DFT results

Compound, Symmetry, Case, expt., Theory, Result
Ga₂TeS₂, I4₁md, -, -, r2SCAN, mass density 4.22 g/cm3; E_compound − E_competing phases -22 meV/atom; atomization energy per atom 3.47 eV/atom
Sn₃Ba₅, I4/mcm, spin-restricted, -, r2SCAN, formation energy from the elements -0.77 eV/atom
V₂CuO₆, Pm, -, -, r²SCAN+U, net magnetization 0.00 μB/atom
TiAlAc₂O₆, I4/mmm, -, -, r²SCAN+U, E_compound − E_competing phases 6 meV/atom
PtHgSe₃, P3̄1c, -, -, r²SCAN+rVV10, formation energy from the elements -0.31 eV/atom
V₁₀K₅O₄F₁₇, Cmmm, -, -, r²SCAN+U, mass density 3.79 g/cm3
AgMgLaLi, F4̄3m, -, -, r2SCAN, formation energy from the elements -0.15 eV/atom
TiMnO₄, I4₁md, -, -, PBE+U, maximum atomic magnetic moment μ_max 2.72 μ_B; magnetisation μ0M 0.57 T; energy change from FM to the most stable non-FM ordering 2 meV per magnetic atom
Na₂GeO₃, Cmc2₁, -, density 3.31 g/cm³ (orthorhombic), PBE, mass density 3.19 g/cm3; E_compound − E_competing phases -61 meV/atom; atomization energy per atom 4.32 eV/atom
CuBrCl, P21, -, -, constrained RPA (on PBEsol's bands without spin), "on-site Coulomb repulsion U in the frontier d bands from constrained RPA 2.1 eV; Hund's exchange JH of the frontier d bands from constrained RPA 0.30 eV; U/W (cRPA, frontier d bands) 1.63; interionic electron-transfer cost normalised to the hopping-induced spread of the orbitals 2.49"
La₄BaSb₄Se, I4/mmm, -, -, r2SCAN, net magnetization 0.00 μB/atom
CoO₂, I4̄2d, -, CoO2 (Cm): volume 10.12 Å³/atom (diffraction), r²SCAN+U, average volume per atom 19.0 Å^3/atom
InGdTl₂Te₄, I4̄2m, -, -, r²SCAN+rVV10, mass density 7.46 g/cm3; E_compound − E_competing phases 95 meV/atom; atomization energy per atom 3.46 eV/atom
Mn₃MoB₄, Pm, -, -, PBE, average volume per atom 9.0 Å^3/atom
Lu₂O₂Se, P3̄m1, -, -, vdW-DF-cx, computed bandgap 2.04 eV
Ga₃Mn₂La₃O₁₂, R3, -, -, r2SCAN, mass density 6.81 g/cm3; E_compound − E_competing phases 71 meV/atom; atomization energy per atom 5.74 eV/atom